DFT results

DFT (PBE) gives PdPtGaAl (space group P4mm, no. 99) a density of states N(E) averaged over approximately E_F ± 0.2 eV of 0.383 states/eV per atom and an average Fermi velocity of 8.180 10⁵ m/s.
PET-OMat-S (machine-learned potential) gives Ca2ZrPtO6 (space group C2/m, no. 12) an incompressibility of 136 GPa.
WC gives HfWO4 (space group Pmn2_1, no. 31) (+1.2% (001) biaxial strain) a mean atomic volume of 11.9 Å³ per atom.
DFT (r2SCAN) gives BP (space group P-6m2, no. 187) (biaxially strained by +2% in the (0001) plane, cell otherwise fixed) (remark: doubtful) a directionally averaged hole effective mass (harmonic mean) of 0.372 mₑ.
DFT (PBEsol) gives CoRuGeSi (space group P4mm, no. 99) a mean atomic volume of 12.7 Å³ per atom.
GW (G₀W₀@PBEsol) predicts that wurtzite AlN (space group P6_3mc, no. 186) has a calculated smallest valence-to-conduction band gap at the same k-point of 5.768 eV. When it is measured, the band gap is 6.02 eV.
DFT (PBEsol) gives Hf3Nb3Al2C4 (space group P3m1, no. 156) (6 GPa) a density of states N(E) averaged over approximately E_F ± 0.4 eV of 0.314 states/eV per atom.
MACE-MPA-0 (machine-learned potential) predicts that CuAlC2O6 (space group R-3, no. 148) (-0.75% (0001) biaxial strain) has a lowest zone-center optical phonon frequency (negative if imaginary) of 91.32 cm⁻¹.
DFT (PBEsol) predicts that W2Hf2SeTe7 (space group P3m1) (remark: doubtful: it includes the strain energy of another functional's geometry) has a ΔE_f of -0.37 eV per atom.
GFN1-xTB (tight binding) gives InGaN2 (space group P3m1, no. 156) (biaxially strained by +4.5% in the (0001) plane, cell otherwise fixed) a strain energy of 32.98 meV per atom and an average of the two in-plane principal stresses (tension taken as positive) of 7.135 GPa.
PBE0@PBE gives Li2TaNbO6 (space group R-3, no. 148) a calculated bandgap energy of 5.49 eV.
DFT (r2SCAN) predicts that a sheet of Nb2MoReSeS7 (remark: doubtful) has a vacuum work function of 5.57 eV.
DFT-LDA gives SrCa2F6 (space group I4/mmm, no. 139) (-1% (001) biaxial strain) an electron effective mass m* of 0.58 mₑ.
DFT (PBEsol) predicts that NiAl4 (space group I4/mmm) has a ρλ figure of merit for c-axis transport of 11.27 10⁻¹⁶ Ω m².
rev-vdW-DF2 predicts that Cr2OSeCl2 (space group Pmm2, no. 25) (lattice parameters set to Cr2OSeBr2 values) has a mean nearest-neighbour distance of 2.263 Å and a mean Cl-site bond distance (CN = 2) of 2.385 Å.
DFT (PBEsol) gives Co3Pt2Cu3 (space group P4mm, no. 99) ([001], [110] shear strain component = +1.8%) a total magnetic moment per atom of 0.72 μB/atom.
PET-MAD-S 1.6 (machine-learned potential) gives Li4Au3Cu3Ge2 (space group Cm, no. 8) a mean atomic volume of 16.1 Å³ per atom.
DFT (PBEsol) gives vacancy-ordered double perovskite Cs2SnCl6 (space group Fm-3m) (+2% biaxial strain in the (001) plane) a mean atomic volume of 31.8 Å³ per atom. Measurements on unstrained Cs2SnCl6 (Fm-3m) find a volume of 30.77 Å³/atom (diffraction).
DFT (PBEsol) predicts that SiIn (space group I-4m2) (at 1 GPa) has a relative change in volume ΔV/V_0 of -1.409 %.
DFT (PBEsol) predicts that Mn2AlC2 (space group Cmmm, no. 65) (lattice parameters set to Mn2AlB2 values) has a total magnetic moment per atom of 0.55 μB/atom.
WC gives body-centered cubic Ba a density of states N(E) averaged over approximately E_F ± 0.2 eV of 1.220 states/eV per atom, a Voigt–Reuss–Hill shear modulus of 6.45 GPa, a Young's modulus (Voigt–Reuss–Hill average) of 15.75 GPa, an elastic stiffness constant C11 of 13.02 GPa, an elastic stiffness constant C12 of 7.59 GPa and an elastic stiffness constant C44 of 11.36 GPa. When it is measured, the shear modulus is 5 GPa, the Young's modulus is 13 GPa (bcc), the C11 is 12.6 GPa (single crystal), the C12 is 8 GPa (single crystal) and the C44 is 9.5 GPa (single crystal).
DFT (r2SCAN) predicts that Ba2NbSnO6 (space group Fm-3m, no. 225) (6 GPa) has an a-axis length of 8.166 Å, a crystallographic density D_x of 7.101 g/cm³, a mean nearest-neighbour distance of 2.207 Å and a mean Nb-site bond distance (CN = 6) of 2.036 Å.
r²SCAN+rVV10 predicts that Mg4HfSnO8 (space group C2/m, no. 12) has a ΔE_f of -2.92 eV per atom.
PET-MAD-S 1.6 (machine-learned potential) predicts that Sn3HfO8 (space group P2/m, no. 10) has a mean atomic volume of 12.2 Å³ per atom.